Simulation summary

Compound  Space group  Case  Functional  Heat of formation [eV/atom]  lab value
LaBi$_3$Te$_6$  P2$_1$/m, no. 11  -  r2SCAN+rVV10  -0.65  -
In$_3$SnO$_6$  R$\bar{3}$, no. 148  nonmagnetic calculation  r²SCAN  -1.70  -
Ag4HgGe2S7  Cc  -  r2SCAN+rVV10  -0.28  -
BaZn$_2$(PO$_4$)$_2$  P2$_1$/c, no. 14  -  HSE06  -2.44  -
Y$_6$IrCd$_5$  Immm, no. 71  -  r²SCAN  -0.49  -
Ba$_4$SI$_3$  P2/c, no. 13  -  r²SCAN  -1.76  -
LaOBr  P4/nmm, no. 129  -  rev-vdW-DF2  -3.13  -
K2CdSnO4  I-4  -  r²SCAN  -1.60  -
CaO$_2$  I4/mmm, no. 139  -  r2SCAN+rVV10  -2.15  formation enthalpy = -157.5 kcal/mol
Cu$_2$CdSiSeS$_3$  Cm, no. 8  -  r²SCAN  -0.60  -
CaY$_2$Ge$_4$O$_{12}$  Cmme, no. 67  -  r2SCAN+rVV10  -2.65  -
Ca$_4$GeN$_4$  P2$_1$/c, no. 14  -  r²SCAN  -0.99  -
KNaMnO2  C2/m  -  r2SCAN+U  -1.66  -
MgHgTe$_2$  R3m, no. 160  -  HSEsol  -0.63  -
ZnInAsTe  R3m, no. 160  -  r2SCANh  -0.51  -
GaSb$_2$Te  P4/mmm, no. 123  -  r2SCAN+rVV10  -0.05  -
Ga$_4$TeSe$_3$  P6$_3$mc, no. 186  -  r2SCAN+rVV10  -0.59  -
Ca$_2$Ga$_2$GeO$_7$  P2$_1$, no. 4  -  r²SCAN  -2.49  -
ZrSi$_2$O$_6$  C2/c, no. 15  -  HSE06  -3.12  -
Ag$_5$Cr$_2$F$_{12}$  P$\bar{1}$, no. 2  -  r²SCAN  -2.04  -
Li$_4$CoF$_7$  F$\bar{4}$3m, no. 216  -  r2SCAN+U  -2.81  -
K2S3  Cmc21  -  r²SCAN  -0.96  formation enthalpy = -467.3 kJ/mol (powder, 298.15 K, National Bureau of Standards selected value from evaluated thermochemical measurements)
SmRh  Pm-3m  -  r²SCAN  -0.77  -
CdGa$_4$Sb$_4$S  R3m, no. 160  -  r2SCAN+rVV10  -0.31  -
Au$_2$O(SeO$_3$)$_2$  Pba2, no. 32  -  r2SCAN+rVV10  -0.51  -
Ba$_2$YInTe$_5$  Cmc2$_1$, no. 36  -  r2SCAN+rVV10  -1.57  -
rutile GeO$_2$  -  -  r2SCANh  -1.83  formation enthalpy = -580.1 kJ/mol, or -2.004 eV/atom (298.15 K)
CuCdGaS$_3$  Cm, no. 8  -  r2SCAN+rVV10  -0.71  -
P4Se3  Pnma  -  HSE06+D3  -0.01  -
K$_6$Mn$_3$Br$_{14}$  P3, no. 143  -  r2SCAN+rVV10  -1.51  -
BiCoO(AsO$_4$)  P$\bar{1}$, no. 2  -  r2SCAN+U  -1.48  -
BaBi2Ta2O9  I4/mmm  -  HSEsol  -2.45  -